ThPtPb intermetallic [P-62m] was studied in PET-OMat-S (machine-learned potential), where its arithmetic mean of the Voigt and Reuss shear moduli equals 35.95 GPa, its isotropic Young's modulus in the Voigt–Reuss–Hill (VRH) scheme equals 96.97 GPa, its elastic stiffness coefficient c11 equals 157.0 GPa, its elastic stiffness coefficient c12 equals 80.06 GPa, its elastic stiffness coefficient c13 equals 84.14 GPa and its elastic stiffness coefficient c33 equals 151.1 GPa. Within PET-MAD-S 1.6 (machine-learned potential), TiSiC2 [P3m1] is found to have an arithmetic mean of the Voigt and Reuss shear moduli of 105.6 GPa, an isotropic Young's modulus in the Voigt–Reuss–Hill (VRH) scheme of 265.7 GPa, an elastic stiffness coefficient c11 of 356.1 GPa, an elastic stiffness coefficient c12 of 103.9 GPa, an elastic stiffness coefficient c13 of 86.32 GPa and an elastic stiffness coefficient c33 of 380.0 GPa. Within EAM (force field), Fe4Co3Pt intermetallic [Cmmm] is found to have an arithmetic mean of the Voigt and Reuss shear moduli of 76.69 GPa, an isotropic Young's modulus in the Voigt–Reuss–Hill (VRH) scheme of 205.4 GPa, a Hill-averaged Poisson ratio of 0.339, a longitudinal sound velocity vl (polycrystalline) of 5.399 km s⁻¹, a transverse elastic wave velocity in the polycrystal of 2.664 km s⁻¹ and a Debye temperature ΘD from the average sound velocity of 395.3 K. Mo6PbSn intermetallic [Pm-3] was studied in PET-OMAD-S (machine-learned potential), where its arithmetic mean of the Voigt and Reuss shear moduli equals 105.2 GPa, its isotropic Young's modulus in the Voigt–Reuss–Hill (VRH) scheme equals 272.3 GPa, its elastic stiffness coefficient c11 equals 417.8 GPa, its elastic stiffness coefficient c12 equals 121.7 GPa and its elastic stiffness coefficient c44 equals 83.45 GPa. Within PET-OMAD-S (machine-learned potential), Hf3Zr2N5 (hafnium zirconium nitride) [R-3m] is found to have an arithmetic mean of the Voigt and Reuss shear moduli of 147.6 GPa, an isotropic Young's modulus in the Voigt–Reuss–Hill (VRH) scheme of 371.4 GPa, an elastic stiffness coefficient c11 of 438.9 GPa, an elastic stiffness coefficient c12 of 140.5 GPa, an elastic stiffness coefficient c13 of 187.8 GPa and an elastic stiffness coefficient c33 of 388.6 GPa. SrSe2 [I4/mcm] was studied in SevenNet-0 (machine-learned potential), where its arithmetic mean of the Voigt and Reuss shear moduli equals 10.97 GPa, its isotropic Young's modulus in the Voigt–Reuss–Hill (VRH) scheme equals 30.02 GPa, its elastic stiffness coefficient c11 equals 53.84 GPa, its elastic stiffness coefficient c12 equals 37.84 GPa, its elastic stiffness coefficient c13 equals 27.32 GPa and its elastic stiffness coefficient c33 equals 51.72 GPa. Within MACE-MPA-0 (machine-learned potential), MgCdO2 (magnesium cadmium oxide) [P3m1] is found to have an arithmetic mean of the Voigt and Reuss shear moduli of 30.25 GPa, an isotropic Young's modulus in the Voigt–Reuss–Hill (VRH) scheme of 81.80 GPa, an elastic stiffness coefficient c11 of 128.9 GPa, an elastic stiffness coefficient c12 of 65.85 GPa, an elastic stiffness coefficient c13 of 68.50 GPa and an elastic stiffness coefficient c33 of 175.9 GPa. Al3Ga2P2As3 [R3m] was studied in MACE-MPA-0 (machine-learned potential), where its arithmetic mean of the Voigt and Reuss shear moduli equals 38.26 GPa, its isotropic Young's modulus in the Voigt–Reuss–Hill (VRH) scheme equals 99.34 GPa, its elastic stiffness coefficient c11 equals 142.0 GPa, its elastic stiffness coefficient c12 equals 58.61 GPa, its elastic stiffness coefficient c13 equals 46.44 GPa and its elastic stiffness coefficient c33 equals 151.0 GPa. Within PET-OMAD-S (machine-learned potential), 4H-Ag (input structure in space group P63/mmc) is found to have an arithmetic mean of the Voigt and Reuss shear moduli of 44.45 GPa, an isotropic Young's modulus in the Voigt–Reuss–Hill (VRH) scheme of 117.9 GPa, a ΔE vs. FCC of 3.52 meV per atom, a Hill-averaged Poisson ratio of 0.326, a longitudinal sound velocity vl (polycrystalline) of 3.998 km s⁻¹ and a transverse elastic wave velocity in the polycrystal of 2.031 km s⁻¹. Experiment gives Ag (Fm-3m) a shear modulus of 30.3 GPa (293 K, isotropic aggregate) and a longitudinal speed of sound of 3650 m/s (298 K). Experiment gives Ag (fcc, Fm-3m) a Young's modulus of 76 GPa (293 K), a Poisson's ratio of 0.37 (298 K) and a transverse speed of sound of 1690 m/s. TiMnO4 (titanium manganese oxide) [Cmmm] was studied in PET-OMat-S (machine-learned potential), where its arithmetic mean of the Voigt and Reuss shear moduli equals 78.91 GPa, its isotropic Young's modulus in the Voigt–Reuss–Hill (VRH) scheme equals 209.2 GPa, its Hill-averaged Poisson ratio equals 0.326, its longitudinal sound velocity vl (polycrystalline) equals 8.220 km s⁻¹, its transverse elastic wave velocity in the polycrystal equals 4.178 km s⁻¹ and its Debye temperature ΘD from the average sound velocity equals 642.5 K. Within SevenNet-l3i5 (machine-learned potential), Sr2ZrNbO6 [P4/mmm] is found to have an arithmetic mean of the Voigt and Reuss shear moduli of 69.78 GPa, an isotropic Young's modulus in the Voigt–Reuss–Hill (VRH) scheme of 182.0 GPa, a Hill-averaged Poisson ratio of 0.304, a longitudinal sound velocity vl (polycrystalline) of 6.824 km s⁻¹, a transverse elastic wave velocity in the polycrystal of 3.622 km s⁻¹ and a Debye temperature ΘD from the average sound velocity of 497.5 K. Within PBE+D3(BJ), GeS2 [P42/nmc] is found to have an arithmetic mean of the Voigt and Reuss shear moduli of 18.61 GPa, an isotropic Young's modulus in the Voigt–Reuss–Hill (VRH) scheme of 46.84 GPa, a relative energy E_rel (reference: I-42d structure) of 21.05 meV per atom and a Hill-averaged Poisson ratio of 0.259. As measured, GeS2 (amorphous) has a shear modulus of 6.06 GPa (glass, listed for glass transition range) and a Young's modulus of 20 GPa. Within PET-MAD-S 1.6 (machine-learned potential), Si3Ge3N8 [C2] is found to have an arithmetic mean of the Voigt and Reuss shear moduli of 133.1 GPa, an isotropic Young's modulus in the Voigt–Reuss–Hill (VRH) scheme of 337.4 GPa, a Hill-averaged Poisson ratio of 0.268, a Vickers hardness (empirical model) of 20.09 GPa, a longitudinal sound velocity vl (polycrystalline) of 9.400 km s⁻¹ and a transverse elastic wave velocity in the polycrystal of 5.292 km s⁻¹. tungstenite (WS2) [P63/mmc] was studied in rev-vdW-DF2, where its arithmetic mean of the Voigt and Reuss shear moduli equals 43.56 GPa, its isotropic Young's modulus in the Voigt–Reuss–Hill (VRH) scheme equals 105.1 GPa, its elastic stiffness coefficient c11 equals 243.9 GPa, its elastic stiffness coefficient c12 equals 53.67 GPa and its elastic stiffness coefficient c13 equals 10.76 GPa. In the lab, WS2 (P63/mmc) shows a Young's modulus of 302.4 GPa (monolayer). Within PET-OMat-S (machine-learned potential), NiCu7In4 intermetallic [P-3m1] is found to have an arithmetic mean of the Voigt and Reuss shear moduli of 18.75 GPa, an isotropic Young's modulus in the Voigt–Reuss–Hill (VRH) scheme of 53.13 GPa, an elastic stiffness coefficient c11 of 170.2 GPa, an elastic stiffness coefficient c12 of 89.80 GPa, an elastic stiffness coefficient c13 of 67.08 GPa and an elastic stiffness coefficient c33 of 172.1 GPa. BiSbS3 [R3m] was studied in PBE+D3(BJ), where its arithmetic mean of the Voigt and Reuss shear moduli equals 24.83 GPa, its isotropic Young's modulus in the Voigt–Reuss–Hill (VRH) scheme equals 61.20 GPa, its elastic stiffness coefficient c11 equals 97.92 GPa, its elastic stiffness coefficient c12 equals 27.49 GPa and its elastic stiffness coefficient c13 equals 21.18 GPa. Mg3ZnO4 (magnesium zinc oxide) [Pm-3m] was studied in rigid-ion Morse (force field), where its arithmetic mean of the Voigt and Reuss shear moduli equals 103.5 GPa, its isotropic Young's modulus in the Voigt–Reuss–Hill (VRH) scheme equals 258.8 GPa and its relative energy E_rel (reference: C2/m structure) equals 1.40 meV per atom. Within LDA, rock salt CsF [Fm-3m] is found to have an arithmetic mean of the Voigt and Reuss shear moduli of 12.03 GPa, an isotropic Young's modulus in the Voigt–Reuss–Hill (VRH) scheme of 32.27 GPa, an elastic stiffness coefficient c11 of 66.98 GPa, an elastic stiffness coefficient c12 of 17.34 GPa and an elastic stiffness coefficient c44 of 7.06 GPa. Experimentally, it has a shear modulus of 9.61 GPa (NaCl structure, polycrystal, 298 K, Voigt-Reuss-Hill average of single-crystal constants, from single-crystal elastic constants), a Young's modulus of 25.41 GPa (NaCl structure, polycrystal, 298 K, Voigt-Reuss-Hill average of single-crystal constants, from single-crystal elastic constants), a C11 of 44.06 GPa (NaCl structure), a C12 of 13.8 GPa (NaCl structure, single crystal, 298 K, adiabatic, ultrasonic) and a C44 of 7.75 GPa (300 K). Within GFN1-xTB (tight binding), Al4P3As [Cm] is found to have an arithmetic mean of the Voigt and Reuss shear moduli of 35.96 GPa, an isotropic Young's modulus in the Voigt–Reuss–Hill (VRH) scheme of 92.00 GPa, a Hill-averaged Poisson ratio of 0.279, a Vickers hardness (empirical model) of 5.429 GPa, a longitudinal sound velocity vl (polycrystalline) of 6.630 km s⁻¹ and a transverse elastic wave velocity in the polycrystal of 3.669 km s⁻¹. Within GFN1-xTB (tight binding), In6PAs5 [Cm] is found to have an arithmetic mean of the Voigt and Reuss shear moduli of 14.32 GPa, an isotropic Young's modulus in the Voigt–Reuss–Hill (VRH) scheme of 39.51 GPa, a Hill-averaged Poisson ratio of 0.380, a Vickers hardness (empirical model) of 2.162 GPa, a longitudinal sound velocity vl (polycrystalline) of 3.686 km s⁻¹ and a transverse elastic wave velocity in the polycrystal of 1.622 km s⁻¹. stishovite (SiO2) [P42/mnm] was studied in GGA-PBE, where its arithmetic mean of the Voigt and Reuss shear moduli equals 201.7 GPa, its isotropic Young's modulus in the Voigt–Reuss–Hill (VRH) scheme equals 484.5 GPa, its elastic stiffness coefficient c11 equals 391.7 GPa, its elastic stiffness coefficient c12 equals 164.4 GPa and its elastic stiffness coefficient c13 equals 176.4 GPa. As measured, it has a shear modulus of 220.3 GPa (single crystal, Hill average of measured single-crystal constants), a Young's modulus of 536.2 GPa (stishovite), a C11 of 453 GPa (stishovite (rutile structure), 298 K), a C12 of 211 GPa (stishovite (rutile structure), 298 K) and a C13 of 203 GPa (stishovite (rutile structure), 298 K). Within PET-OMat-S (machine-learned potential), Co4GeSi3 [Pm] is found to have an arithmetic mean of the Voigt and Reuss shear moduli of 84.90 GPa and an isotropic Young's modulus in the Voigt–Reuss–Hill (VRH) scheme of 219.3 GPa. GaAlN2 (gallium aluminum nitride) [R-3m] was studied in PET-OMat-S (machine-learned potential), where its arithmetic mean of the Voigt and Reuss shear moduli equals 155.3 GPa, its isotropic Young's modulus in the Voigt–Reuss–Hill (VRH) scheme equals 375.1 GPa, its elastic stiffness coefficient c11 equals 480.0 GPa, its elastic stiffness coefficient c12 equals 103.9 GPa, its elastic stiffness coefficient c13 equals 58.64 GPa and its elastic stiffness coefficient c33 equals 520.9 GPa. Within PET-MAD-S 1.6 (machine-learned potential), Ti2NbN3 (titanium niobium nitride) [C2/m] is found to have an arithmetic mean of the Voigt and Reuss shear moduli of 130.3 GPa and an isotropic Young's modulus in the Voigt–Reuss–Hill (VRH) scheme of 334.8 GPa.